Calculated properties

Calculations on trigonal BeMg₇S₆Se₂ (P3m1, trigonal) with DFT-PBEsol yield a volume of 22.3 Å³/atom. Calculations on monoclinic Cd₂ZnWO₆ (P2₁/c, monoclinic) with DFT (r2SCAN) yield a volume of 11.6 Å³/atom. Calculations on monoclinic PtPd₃P (C2/m, monoclinic) (+1% biaxial strain in the (001) plane) with DFT (r2SCAN) yield a volume of 15.3 Å³/atom. With HISS, we obtain for PtCu5Al4 (P3m1) a volume of 13.8 Å³/atom. Calculations on Co3Ni5 (P4/mmm) with DFT (LDA) yield a volume of 10.0 Å³/atom. With DFT (r2SCAN), we obtain for Ru2As3P (Pm) (-1.2% biaxial strain in the (001) plane) a volume of 16.0 Å³/atom. With DFT-PBEsol, we obtain for Ta (Im-3m) a volume of 17.7 Å³/atom. As measured, Ta (Im-3m) has a volume of 18.06 Å³/atom (diffraction). With hybrid DFT (HSE06), we obtain for Li2PbGeS3Se (Cmc21) (Cm order with 39% unlike pairs) a volume of 21.6 Å³/atom. With DFT-PBEsol, we obtain for InGaCrAlO6 (R3) (spins parallel) a volume of 10.0 Å³/atom. With r²SCAN+D3(BJ), we obtain for monoclinic CH₃Cl (P2₁/c, monoclinic) (at 4 GPa) a volume of 9.4 Å³/atom. With DFT (r2SCAN), we obtain for monoclinic Lu₂C₂N₄O (C2/c, monoclinic) a volume of 11.3 Å³/atom. Calculations on monoclinic HfZr₂SnTe₈ (P2/m, monoclinic) with HSE06+D3(BJ) yield a volume of 28.9 Å³/atom. With DFT-PBEsol, we obtain for tetragonal Ba₂MgCdAs₄ (I4̄m2, tetragonal) a volume of 26.1 Å³/atom. Calculations on trigonal Ga₆P₂NSb₃ (P3m1, trigonal) with DFT (r2SCAN) yield a volume of 22.9 Å³/atom. Calculations on rhombohedral C₆H₁₂N₃OP (R3m, rhombohedral) with rVV10 yield a volume of 7.8 Å³/atom. Measurements on it find a volume of 7.89 Å³/atom (diffraction). With DFT (r2SCAN), we obtain for NiAs-type magnesium telluride (P6₃/mmc, hexagonal) (+2% uniaxial strain along [11-20]) a volume of 26.5 Å³/atom. In experiments on unstrained MgTe (P63mc), the volume is 33.00 Å³/atom (diffraction). With PET-OMat-S (machine-learned potential), we obtain for hexagonal LaGdNi₄Ga₂ (P6̄m2, hexagonal) a volume of 17.6 Å³/atom. Calculations on orthorhombic Ge₄H₁₁NO₂Te (Pmn2₁, orthorhombic) with r²SCAN+D3(BJ) yield a volume of 15.0 Å³/atom. Calculations on tetragonal SnNi₃ (I4/mmm, tetragonal) with r²SCAN+rVV10 yield a volume of 12.4 Å³/atom. In experiments on SnNi3 (Fm-3m), the volume is 13.37 Å³/atom (diffraction). With optPBE-vdW, we obtain for tetragonal FeCo₂Ni₉ (P4/mmm, tetragonal) (at 8 GPa) a volume of 10.6 Å³/atom. With PET-OMat-S (machine-learned potential), we obtain for orthorhombic In₂B₂As₃Bi (Fmm2, orthorhombic) a volume of 22.8 Å³/atom. With DFT-PBEsol, we obtain for orthorhombic CuPt₂AgAl₄ (Cmmm, orthorhombic) a volume of 14.4 Å³/atom. With DFT (r2SCAN), we obtain for trigonal Sc₂In₃AlN₆ (P3m1, trigonal) a volume of 11.5 Å³/atom. Calculations on Mg6MnAs2 (P-62c) with DFT-PBEsol (remark: not the ground state) yield a volume of 19.9 Å³/atom.